DFT results

[DFT (r2SCAN)] Nb6IrSi [Pm-3]: atomic volume = 16.8 Å3/atom
[DFT-PBE] PtK2Br6 [No. 14]: atomic volume = 33.2 Å3/atom; vs lab value: PtK2Br6 (Fm-3m): volume = 30.80 Å³/atom (diffraction)
[DFT (r2SCAN)] Pt3As2P4 [No. 61]: crystal density = 9.64 g/cc, energy above the lowest-energy combination of other phases = 25 meV per atom, E_coh per atom = 4.74 eV per atom
[r2SCAN+U+rVV10] Rb2FeCl5 [Cm]: E_form = -1.67 eV per atom
[DFT-PBE] AlPt5Cr2 [No. 123]: highest magnetic moment on any atom = 3.24 μB, μ_0M_s = 0.69 T, absolute spin polarisation at the Fermi level = 79 %, energy of the lowest non-ferromagnetic order relative to the ferromagnetic state = 35 meV per magnetic atom
[DFT (r2SCAN)] OsLuPb2O6 [No. 14]: computed minimum direct band gap = 1.07 eV
[DFT (r2SCAN)] CrV2B6 [No. 191]: total magnetic moment per atom = 0.17 μB per atom
[DFT-PBE] Co2NbSi2 [No. 139]: E_form = -0.56 eV per atom
[a study of an altermagnet's splitting in HSE06 (with r2SCAN+rVV10's k-mesh correction)] RhCo2Cl6 [No. 58]: HSE06 mean altermagnetic band splitting = 0.198 eV
[hybrid DFT (HSE06)] MnS2 [R-3m]: computed VBM–CBM gap = 0.52 eV; vs lab value: MnS2 (Pa-3): band gap = 2.0 eV (approximate value quoted from Zhou et al.)
[r2SCAN+rVV10] Ga(OH)3·H2O [No. 7], NSP calculation: crystal density = 3.47 g/cc, E_coh per atom = 3.93 eV per atom
[r2SCAN+U+rVV10] WRbBr6 [No. 15]: maximum spin polarization of the current over all directions = 0.0 %, maximum altermagnetic spin splitting = 0.00 eV, average AM spin splitting = 0.000 eV, energy by which the lowest altermagnetic ordering is favored over its best non-AM competitor = 0.0 meV per magnetic atom
[DFT (LDA)] CoB [Pnma], compare: elements: DFT-LDA atomic volume = 7.33 Å3/atom, formation energy in the local density approximation = -0.517 eV per atom; vs lab value: volume = 7.86 Å³/atom (diffraction)
[DFT (r2SCAN)] KMo3Se3 [P63/m]: atomic volume = 23.5 Å3/atom
[DFT-PBE] TmTl [Pm-3m]: crystal density = 11.65 g/cc, energy above the lowest-energy combination of other phases = -1 meV per atom, DOS at EF = 0.83 per eV per atom
[HSE06 under pressure (with r2SCAN+rVV10's cells and pressures)] PtCs2 [No. 194]: HSE06 minimum direct gap deformation potential dE_g^dir/d ln V = 0.00 eV
[r2SCAN+rVV10] IrTeI [P42/mmc]: crystal density = 8.63 g/cc, energy above the lowest-energy combination of other phases = 72 meV per atom, E_coh per atom = 4.04 eV per atom, DOS at EF = 0.08 per eV per atom
[hybrid DFT (HSE06)] Pb2Cl3F [No. 9]: computed VBM–CBM gap = 4.73 eV
[r2SCAN+rVV10] Eu3PI3 [No. 11]: crystal density = 5.77 g/cc, energy above the lowest-energy combination of other phases = 11 meV per atom, E_coh per atom = 3.92 eV per atom, DOS at EF = 0.26 per eV per atom
[DFT-PBE] Ta2Ni3S8 [No. 69]: E_form = -0.71 eV per atom
[DFT (r2SCAN)] Mn6Ir2N [P4/mmm]: energy above the lowest-energy combination of other phases = 5 meV per atom, DOS at EF = 0.39 per eV per atom
[DFT-PBE] MnBi2S4 [No. 2]: crystal density = 5.85 g/cc, energy above the lowest-energy combination of other phases = 16 meV per atom, E_coh per atom = 3.45 eV per atom
[DFT-PBE] LuBO3 [No. 19]: E_form = -2.96 eV per atom
[r2SCAN+U] FeVWO7 [R3]: atomic volume = 17.9 Å3/atom
[hybrid DFT (HSE06)] NaSb [P21/c]: atomic volume = 29.8 Å3/atom; vs lab value: volume = 29.80 Å³/atom (diffraction)
[DFT-PBE] AgDySb2 [No. 129] (remark: 4f levels left out): computed VBM–CBM gap = 0.00 eV
[DFT (r2SCAN)] Nb3B3C [Cmcm]: total magnetic moment per atom = 0.00 μB per atom
[DFT (r2SCAN)] Mo3Li2Se4 [No. 148]: atomic volume = 18.9 Å3/atom
[r2SCAN+U+rVV10] CrTlCl3 [No. 9]: highest magnetic moment on any atom = 3.43 μB, μ_0M_s = 0.00 T, energy of the lowest non-ferromagnetic order relative to the ferromagnetic state = -17 meV per magnetic atom
[r2SCAN+U fit to orders, Monte Carlo] Fe9Co3O16 [No. 115], transition: Curie: Curie temperature TC by total-energy mapping = 322 K; vs lab value: Co0.75Fe2.25O4 (alloy, spinel, Fd-3m): Curie temperature = 530 °C
[r2SCAN+U] NiSnO4H2 [No. 43]: total magnetic moment per atom = 0.00 μB per atom
[hybrid DFT (HSE06)] AuCsO2 [No. 63]: computed VBM–CBM gap = 3.33 eV